* In10P8SbAs (Pm): PBE+D3 (remark: doubtful: it includes the strain energy of another functional's geometry) ΔH_f -0.21 eV per atom
* Cd2SbCl (R-3m): AM05 ΔH_f -0.24 eV per atom
* B1 HfC: RPBE average DOS within approximately ±0.2 eV of the Fermi level 0.139 states/eV per atom
* MoSSe (P-6m2): SCAN (remark: doubtful: it includes the strain energy of another functional's geometry) ΔH_f -0.81 eV per atom
* ZrSnHf₂Si₄O₁₆ (Immm), ε_biax = -2.4% in the (001) plane: PBE unit-cell edge length a 6.239 Å, b 6.410 Å, c-axis length 12.10 Å, mass per unit volume 6.417 g/cc, average nearest-neighbour interatomic distance 1.839 Å, min. Hf–1NN distance 2.043 Å
* BaCu₂O₂ (I4₁/amd), biaxially strained by -4.5% in the (100) plane, cell otherwise fixed: PW91 hole conductivity effective mass (directional harmonic mean) 0.673 m_e
* CoAl (P63/mmc): SevenNet-0 (machine-learned potential) average volume per atom 12.8 Å³/atom
* Al₄PSbAs₂ (I-4), ε_biax = +2.4% in the (001) plane: PET-OMAD-S (machine-learned potential) average volume per atom 24.2 Å³/atom
* Ga₃AlO₆ (R3), +2.4% axial strain in the [1-100] direction: PBE calculated VBM–CBM gap 3.24 eV [experiment: Al0.5Ga1.5O3 (alloy, monoclinic beta, C2/m): band gap 5.15 eV (film, XPS energy loss onset)]
* Ga₄AlP₅ (Imm2): GLLB-SC hole conductivity effective mass (directional harmonic mean) 0.265 m_e
* CoRuCu (P3m1): PBEsol (remark: doubtful) net spin moment 0.45 μ_B/atom
* Sb₆TeSe₅ (P3m1): PBE+D3(BJ) mass per unit volume 6.316 g/cc, average nearest-neighbour interatomic distance 2.884 Å, unit-cell edge length a 4.122 Å, c-axis length 22.39 Å, average first-shell bond length around the Sb site 2.950 Å
* FeF₂ (P4₂/mnm): PBEsol (remark: not the ground state; doubtful: differences from other cells or methods may come from unequal k-meshes, smearings or other settings) bulk modulus K 112 GPa [experiment: bulk modulus 103.7 GPa (298 K, from measured elastic constants)]
* cubic diamond (C), ε_biax = -0.5% in the (111) plane: GW (G0W0 from PBE) calculated VBM–CBM gap 5.57 eV [experiment: unstrained C (diamond, Fd-3m): band gap 5.5 eV (bulk)]
* HfSiO₄ (P-3m1): MACE-MPA-0+D3(BJ) (machine-learned potential) ΔH_f -2.99 eV per atom [experiment: HfSiO4 (I41/amd): formation enthalpy -2050 kJ/mol, or -3.542 eV/atom (powder, 298 K, drop solution calorimetry)]
* Al₄SbAs₃ (P-43m), ε_biax = +0.75% in the (001) plane: PBEsol (remark: without LO-TO splitting) highest optical phonon frequency at Γ 379 cm⁻¹
* SnSb₂O₆ (R3), R3 ordered phase, 35% dissimilar pairs: r2SCAN ΔH_f -1.32 eV per atom
* ZrPt (Pm-3m): r2SCAN (remark: without LO-TO splitting) highest optical phonon frequency at Γ 118 cm⁻¹
* Ba₂InTaO₆ (P4/mmm): WC conduction-band effective mass 0.45 m_e
* Li₂CoCl₄ (Cmmm): r2SCAN+rVV10 highest spin magnetic moment among all atomic sites 2.583 μB [experiment: ordered moment 2.1 μB (for Co, 1.5 K, zero-field neutron powder diffraction)]
* Nb₂ZrPdSi₄ (Pm): PET-OMat-S (machine-learned potential) (remark: without LO-TO splitting) highest optical phonon frequency at Γ 420 cm⁻¹
* GeSnO₂ (P4/nmm), at p = 4 GPa: rev-vdW-DF2 unit-cell edge length a 3.686 Å, c-axis length 8.664 Å, mass per unit volume 6.303 g/cc, average nearest-neighbour interatomic distance 2.123 Å, min. O–1NN distance 2.097 Å, d_max from O to its first coordination shell 2.198 Å
* 2H-AgGaO₂, biaxially strained by -3.6% in the (0001) plane, cell otherwise fixed: PBE min. optical phonon freq. at Γ (imag. as negative) 29.53 cm⁻¹
* Ge₂Sb₄SeTe₇ (Cm), -1.6% axial strain in the [010] direction: r2SCAN+rVV10 unit-cell edge length a 28.14 Å, b 4.147 Å, c-axis length 7.318 Å, mass per unit volume 6.269 g/cc, average nearest-neighbour interatomic distance 2.934 Å, min. Te–1NN distance 2.793 Å
* SrTiO₃ (P3m1): PBEsol ΔH_f -2.87 eV per atom [experiment: SrTiO3 (Pm-3m): formation enthalpy -1680.7 kJ/mol (298 K)]
* RbBe₂BO₃F₂ (R32): PBE mass per unit volume 2.805 g/cc, average nearest-neighbour interatomic distance 1.624 Å, unit-cell edge length a 4.475 Å, c-axis length 20.52 Å, average distance from the Rb site to its 6 nearest neighbors 2.892 Å [experiment: a = 4.439, c = 19.82 Å (293 K, diffraction)]
* Cs₂AgScCl₆ (P-3m1): PBE conduction-band effective mass 2.13 m_e
* GaBP₂ (P3m1), ε_biax = +1% in the (0001) plane: HSE06@PBE calculated direct band gap 1.745 eV
* BaSrHf₂O₆ (Fm-3m): PBEsol G_H 104.5 GPa, VRH-averaged elastic modulus E 260.4 GPa, elastic modulus C11 353.5 GPa, elastic modulus C12 78.79 GPa, elastic modulus C44 87.00 GPa
* Sn₃Si₅ (Amm2): GFN1-xTB (tight binding) average volume per atom 24.8 Å³/atom
* rock-salt RbCl (Fm-3m): PET-OMat-S+D3(BJ) (machine-learned potential) ΔH_f -2.21 eV per atom [experiment: formation enthalpy -430.5 kJ/mol (298 K)]
* Ti₄Co₅Ni (P4/mmm), ε_biax = -0.5% in the (110) plane: PET-OMat-S (machine-learned potential) average volume per atom 12.6 Å³/atom